Computed values

In experiments on PbAl2O4 (Ama2), the volume is 14.14 Å³/atom (diffraction).
Q: What does SevenNet-0+D3(BJ) (machine-learned potential) give for lead aluminate (PbAl2O4) [Ama2]?
A: The volume is 14.3 Å³ per atom.

Q: What does HSE06@PBE give for a Si_N center in a sheet of boron nitride (BN) (substituted fraction x = 1/16)?
A: The calculated maximum gap around the Fermi energy is 2.570 eV, the calculated gap between the highest occupied and lowest unoccupied levels is 1.998 eV, the net spin magnetisation per cell is 1 μB and the maximum local spin moment is 0.248 μB.

Task: estimate the PBE+D3(BJ) result for an isolated sheet of BiSbTe3 [C2/m] (thickness of 2 layers).
Answer: mean nearest-neighbor separation 3.034 angstrom, separation of the outermost nuclei along the surface normal 17.59 angstrom and average layer spacing d_avg 10.11 angstrom

Q: What does PBE+D3(BJ) give for a neutral Sb_Te center (site 1 of 5) in Sb4SeTe5 [P1] (30-atom supercell, referenced to the pure elements) (remark: doubtful)?
A: The formation enthalpy is 0.41 eV.

Q: What does r2SCAN give for In4NPAs2 [R3m] (remark: doubtful: it includes the strain energy of another functional's geometry)?
A: The formation enthalpy is -0.14 eV/atom.

Task: estimate the PBE result for the Cr5W2 (110) surface [C2/m] (t_film = 8.0 Å) (remark: doubtful).
Answer: electron work function 3.98 eV

Task: estimate the HSE06@PBE result for a neutral O vacancy (site 1 of 2) in GeSiO4 [C2221] (24-atom cell).
Answer: calculated maximum gap around the Fermi energy 5.893 eV and calculated gap between the highest occupied and lowest unoccupied levels 5.893 eV

Q: What does HSE06@PBE give for the PdLi2O2 (010) surface [Immm] (t_film = 7.6 Å)?
A: The calculated lowest direct bandgap is 3.193 eV.